With r²SCAN+rVV10, we obtain for Ag7TlSe (I4/mmm) a volume of 19 Å³/atom. Calculations on BaPd4Sb4 (Cmcm) with r2SCAN meta-GGA yield a density of 8.15 g/cm³, an energy above competing phases of 122 meV/atom, a cohesive energy of 3.73 eV/atom and a states at Fermi level of 0.42 per eV per atom. Calculations on cubic strontium titanium oxide (Pm-3m) with HSE06 hybrid DFT yield a theoretical band gap of 3.3 eV. Measurements on it find a band gap of 3.2 eV (powder, photoelectrochemical photocurrent spectrum). Calculations on Pd3As2Se8 (P-3m1) with r²SCAN+rVV10 yield a theoretical band gap of 0.5 eV. Calculations on Bi4Te (P-3m1) with DFT (PBEsol) yield a formation energy of -0.1 eV/atom. Calculations on Ca2Cu3Zn8Al6 (P-1) with r2SCAN meta-GGA yield a net magnetic moment of 0.0 μB/atom. Calculations on Pd2Cu5Be5 (P4/nmm) with r2SCAN meta-GGA yield a width of the hyperbolic range of photon energy of 0.00 eV, a chroma C* of 16, a lightness L* of 93, a redness a* of 0.00, a yellowness b* of 16 and a least plasma energy over polarisations of 7.44 eV. With r2SCAN meta-GGA, we obtain for Cd2GaF7 (C2/m) a net magnetic moment of 0.0 μB/atom. With r2SCAN meta-GGA, we obtain for Cu4MgNiGa2S8 (I-4m2) a bulk modulus of 80 GPa. With r2SCAN meta-GGA, we obtain for M-gadolinium orthoniobate a net magnetic moment of 0.0 μB/atom. Calculations on Sc4Sb3Se (Cmmm) with the Boltzmann equation for a metal (on r²SCAN's electron-phonon coupling, with PBEsol's spin-orbit correction) yield a mean free path of electrons at 300 K in r2SCAN, with any correction for spin-orbit coupling of 11.5 nm, a phonon-limited resistivity at 300 K in r2SCAN, with any correction for spin-orbit coupling of 22.50 μΩ cm, a resistivity at 300 K of a square wire 8 nm wide in r2SCAN, with any correction for spin-orbit coupling of 38.4 μΩ cm, a Drude lifetime of the electrons at 300 K in r2SCAN, with any correction for spin-orbit coupling of 18.2 fs, a ratio of the highest to the lowest resistivity by direction in r2SCAN, with any correction for spin-orbit coupling of 1.07 and a phonon-limited resistivity at 300 K along the best direction in r2SCAN, with any correction for spin-orbit coupling of 21.56 μΩ cm. Calculations on yttrium zirconate (Y2Zr2O7) (P-1) with r2SCAN meta-GGA yield a net magnetic moment of 0.0 μB/atom. Calculations on CsRbZrTe3 (Pbcm) with r2SCAN meta-GGA yield a net magnetic moment of 0.0 μB/atom. Calculations on HfZrN2 (P63/mmc) (spin-orbit: if heavy) with Ziman's formula (on r²SCAN's electron-phonon coupling, with PBEsol's spin-orbit correction) yield a rise of the phonon-limited resistivity with temperature at 300 K in r2SCAN, with any correction for spin-orbit coupling of 0.457 % per K. With r²SCAN+rVV10, we obtain for Ge5P12S5 (Pm) a volume of 21 Å³/atom. Calculations on Mo3Tc4RuAl2 (P4/mmm) with DFT (PBEsol) yield a formation energy of -0.2 eV/atom. With r2SCAN meta-GGA, we obtain for a (201)-oriented InGaTeO6 surface (P42nm) a surface energy of 1.4 J/m2. Calculations on HgBe4TeSe3 (Cm) with r2SCAN meta-GGA yield a density of 5.49 g/cm³ and a cohesive energy of 3.49 eV/atom. Calculations on the (210) surface of BaAg4Al4 (I422) with r2SCAN meta-GGA yield a surface energy of 0.9 J/m2. Calculations on Sc3ZrC3O (Pm-3m) (spin-orbit: if heavy) with r2SCAN meta-GGA yield a logarithmic mean energy of the phonons that couple of 45.3 meV, a London penetration depth without defects in r2SCAN, with any correction for spin-orbit coupling of 53 nm, a coherence length without defects in r2SCAN, with any correction for spin-orbit coupling of 273 nm, a spread of the superconducting gap over the Fermi surface in r2SCAN, with any correction for spin-orbit coupling of 70 % and a product of λ and the phonons' mean square energy in r2SCAN, with any correction for spin-orbit coupling of 1140 meV². Calculations on a (112)-oriented Mn3Cu2As3 surface (I4/mmm) with r2SCAN meta-GGA yield a surface energy of 0.7 J/m2. With r²SCAN+rVV10, we obtain for RaCdSiS4 (Ama2) a bulk modulus of 37 GPa. Calculations on Zr2BP (P63/mmc) with DFT (PBEsol) yield a bulk modulus of 158 GPa. With BSE on r²SCAN, we obtain for trifluorophosphine (PF3) (Pnma) a linear dichroism of the P K edge of 1.56 Mb and a depth of the P K edge's first peak under the conduction band by the Bethe-Salpeter equation of 6.7 eV.